First-principles data

Calculations on cubic Y₃Ni₆Si₂ (yttrium nickel silicide) (space group #229) (+1.2% [111] uniaxial strain) with DFT (PBE) yield a V/N of 15.5 Å³ per atom. With PET-OMat-S (machine-learned potential), we obtain for tetragonal PbSn₄S₅ (lead tin sulfide) (space group #139) a V/N of 25.4 Å³ per atom. Calculations on MoP (space group P-6m2) (-1.6% biaxial strain in the (0001) plane) with WC yield a V/N of 14.0 Å³ per atom. Measurements on unstrained MoP (P-6m2) find a volume of 14.35 Å³/atom (diffraction). With DFT (LDA), we obtain for Mg2ZnO3 (space group P-3m1) (+1.2% biaxial strain in the (0001) plane) a V/N of 9.5 Å³ per atom.